Simulation summary

Within r²SCAN, Rb$_2$CuVO$_4$ (Pnma) is found to have a theoretical energy gap of 2.5 eV.
Within r²SCAN, ZnZrN (P4/nmm) is found to have a theoretical energy gap of 0.0 eV.
LuV$_2$O$_6$ (P-1) was studied in r²SCAN+U, where its theoretical energy gap equals 1.2 eV.
ScOBr (P4/nmm) was studied in r²SCAN+D4, where its theoretical energy gap equals 3.9 eV.
Within r²SCAN+rVV10, LaNbS$_4$ (Pc) is found to have a theoretical energy gap of 0.5 eV.
Within HSE, Cr$_2$SiO$_4$ (Fddd) is found to have a theoretical energy gap of 4.1 eV.
Within r²SCAN+rVV10, AsTeF (P21) is found to have a theoretical energy gap of 0.7 eV.
Within HSE, Fr$_2$Te (Fm-3m) is found to have a theoretical energy gap of 2.1 eV.
K$_2$Na$_3$SiP$_3$ (P2$_1$/c) was studied in LAK, where its theoretical energy gap equals 2.1 eV.
Within r²SCAN, PdB (P2/m) is found to have a theoretical energy gap of 0.0 eV.
CaTiSe$_2$ (C2/m) was studied in r²SCAN, where its theoretical energy gap equals 0.0 eV.
Within r²SCAN+rVV10, CoGa$_2$Se$_3$ (P3m1) is found to have a theoretical energy gap of 0.2 eV.
VO$_2$F (P1) was studied in DD-r²SCANH, where its theoretical energy gap equals 3.7 eV.
Within r²SCAN, Ca$_2$NiCoN$_2$ (P4$_2$/mcm) is found to have a theoretical energy gap of 0.0 eV.
Within r²SCAN, FeGa$_4$ (I-43d) is found to have a theoretical energy gap of 0.0 eV.
Within HSE, SbS2F6 (P-1) is found to have a theoretical energy gap of 3.3 eV.
Within GGA-PBEsol, Zr$_5$Sb$_4$ (P6$_3$/mcm) is found to have a theoretical energy gap of 0.0 eV.
Cd$_4$AsPBr$_2$ (I-42m) was studied in HSE, where its theoretical energy gap equals 1.6 eV.
CrSeI (P3m1) was studied in HSE, where its theoretical energy gap equals 1.0 eV.
SrZrO3 (R-3c) was studied in HSE, where its theoretical energy gap equals 5.2 eV.
NaPb (R-3m) was studied in r²SCAN+rVV10, where its theoretical energy gap equals 0.0 eV.
Within r²SCAN, HoFe2Ge2 (I4/mmm, tetragonal) (remark: 4f levels left out) is found to have a theoretical energy gap of 0.0 eV. In experiments on it, the band gap is 0 eV (metallic, no gap).
Within r²SCAN+rVV10, AgRuO(PO$_4$) (Pmc2$_1$) is found to have a theoretical energy gap of 0.2 eV.
Within r²SCAN, Ag$_4$RuO$_5$ (R-3m) is found to have a theoretical energy gap of 0.0 eV.